First-principles data

scacchite (manganese(II) chloride) (R$\bar{3}$m, rhombohedral)
functional: r2SCAN
remark: not the ground state
maximum atom-resolved spin moment: 4.428 Bohr magnetons

monoclinic VAlSe$_{2}$S$_{2}$ (Pm, monoclinic), freestanding sheet, layer number N = 1
functional: PBE+D3(BJ)
maximum atom-resolved spin moment: 0.466 Bohr magnetons

tetragonal MnCsSb (P4/nmm, tetragonal)
functional: PBEsol
maximum atom-resolved spin moment: 3.758 Bohr magnetons
observed: ordered moment 4.31 μB (for Mn, at 10 K, by neutron diffraction)

CoAl6, (100) film, about 9 Å thick ({310} on the underlying cubic axes), with Fe for the outermost Al
functional: PBE
maximum atom-resolved spin moment: 1.476 Bohr magnetons

trigonal ordered In$_{0.5}$Ga$_{0.5}$As (P3m1, trigonal), V$_{In}$[0] center (site 1 of 3), supercell size: 48 atoms
functional: PBE
maximum atom-resolved spin moment: 0.267 Bohr magnetons

orthorhombic TiV$_{2}$HfO$_{8}$ (Cmm2, orthorhombic)
functional: PBE
remark: doubtful
maximum atom-resolved spin moment: 1.173 Bohr magnetons

2H-SiC (P63mc), neutral C vacancy, 36-atom cell
functional: PBE+D3(BJ)
maximum atom-resolved spin moment: 0.512 Bohr magnetons

rhombohedral lanthanum ferrite
functional: LDA
maximum atom-resolved spin moment: 3.879 Bohr magnetons
observed: LaFeO3 (orthorhombic perovskite, Pnma): ordered moment 4.6 μB (for Fe)

orthorhombic CrTiO$_{4}$ (Pmn2$_{1}$, orthorhombic)
functional: HSE06
maximum atom-resolved spin moment: 1.736 Bohr magnetons

ScFeO3 (R32)
functional: BLYP
remark: not the ground state
maximum atom-resolved spin moment: 4.052 Bohr magnetons
observed: ScFeO3 (R3c): ordered moment 3.71 μB (for Fe, 5 K, neutron powder diffraction)

(001)-oriented monoclinic iron(III) tantalate surface (P2$_{1}$/c, monoclinic), 5.1-Å-thick slab
functional: PBEsol
remark: not the ground state
maximum atom-resolved spin moment: 3.900 Bohr magnetons

rhombohedral nickel oxide (R$\bar{3}$m, rhombohedral)
functional: PBE
maximum atom-resolved spin moment: 1.324 Bohr magnetons
observed: ordered moment 2 μB (rhombohedral, for Ni, neutron diffraction)

rhombohedral Ag$_{2}$ReCl$_{6}$ (R$\bar{3}$, rhombohedral), freestanding sheet, 2-layer stack
functional: r2SCAN+rVV10
maximum atom-resolved spin moment: 2.455 Bohr magnetons

trigonal Mo$_{3}$WS$_{4}$Te$_{4}$ (P3m1, trigonal), Re$_{Mo}$ center (site 1 of 3), site fraction 1/9
functional: HSE06
maximum atom-resolved spin moment: 0.270 Bohr magnetons

H$_{2}$FeO$_{2}$, freestanding sheet
functional: r2SCAN
remark: doubtful: the moment doesn't fit the electron count, so bands are partly filled on this k-mesh
maximum atom-resolved spin moment: 3.713 Bohr magnetons

B2 CoFe (Pm$\bar{3}$m, cubic)
functional: LAK
maximum atom-resolved spin moment: 3.109 Bohr magnetons
observed: ordered moment 3 μB (B2, for Fe, ordered alloy, approximate value, polarised neutron diffraction)